Calculated properties

InSe (indium monoselenide) (C2/m) | r²SCAN+D3(BJ) (remark: doubtful: it relaxed to a cell whose proportions differ from the given one's by over 8%) | volume 27 Å³/atom
Ge2SiN4 (I-42d), +1% uniaxial strain along [001] | DFT (PBEsol) | volume 11 Å³/atom
CoPt5Si3 (I-4m2) | HSE12s | volume 15 Å³/atom
ordered Sn0.1875Ge0.75Si0.0625 (R3m), under biaxial strain of -1.6% in the (0001) plane | DFT (PBEsol) | volume 24 Å³/atom
Fr3HCl2 (P-3m1) | r²SCAN+SOC | volume 42 Å³/atom
LiCuZnHfS4 (P222), +2% uniaxial strain along [010] | PET-MAD-S 1.6 (machine-learned potential) | volume 20 Å³/atom
Zn2SnGeN4 (Pmn21), under biaxial strain of +0.75% in the (010) plane | DFT (PBEsol) | volume 12 Å³/atom
InBiV2O8 (I-4) | CHGNet 0.3.0+D3(BJ) (machine-learned potential) | volume 12 Å³/atom
Li8Sn (I4/mmm) | DFT (r2SCAN) | volume 19 Å³/atom
ordered Cd0.625Hg0.375S (P3m1), P3m1 site ordering, fraction of unlike pairs = 25% | Stillinger-Weber (force field) | volume 25 Å³/atom
BaAg2ZnPb (Imm2) | r²SCAN+SOC | volume 26 Å³/atom
Pb3SnSeSTe2 (Cm) | SevenNet-0 (machine-learned potential) | volume 32 Å³/atom
Li3NbO4 (P2/c) | PET-OMAD-S (machine-learned potential) | volume 9 Å³/atom; vs experiment: Li3NbO4 (C2/m): volume 9.39 Å³/atom (20 K, diffraction)
Gd2CN2O2 (P-3m1), under biaxial strain of +0.8% in the (0001) plane | DFT (r2SCAN) | volume 15 Å³/atom
CsRb3Mg2Sn2 (Pm) | DFT-LDA | volume 40 Å³/atom
MoPt3 (Pm-3m), under biaxial strain of -1.5% in the (001) plane | AM05 (remark: doubtful) | volume 15 Å³/atom
TaAlGe (I4mm) | SCAN | volume 16 Å³/atom
Ga3AlBN5 (R3m) | PET-OMat-S (machine-learned potential) | volume 10 Å³/atom
TiNb3S4Se4 (P3m1), at 1.5 GPa | r²SCAN+D3(BJ)-ATM | volume 20 Å³/atom
V5Ru2Fe (I4/mmm) | DFT (PBEsol) | volume 13 Å³/atom
cubic lead zirconate | MACE-MPA-0 (machine-learned potential) | volume 15 Å³/atom; vs experiment: PbZrO3 (Pbam): volume 14.25 Å³/atom (300 K, diffraction)
rock-salt SnS (Fm-3m), at 4.5 GPa | DFT (r2SCAN) | volume 23 Å³/atom; vs experiment: SnS (Fm-3m) at ambient pressure: volume 24.39 Å³/atom (diffraction)
Ba2NiCuAs2 (P-6m2) | MACE-MPA-0 (machine-learned potential) | volume 25 Å³/atom
Rb4NaLiB2P4 (Cm) | SevenNet-l3i5 (machine-learned potential) | volume 30 Å³/atom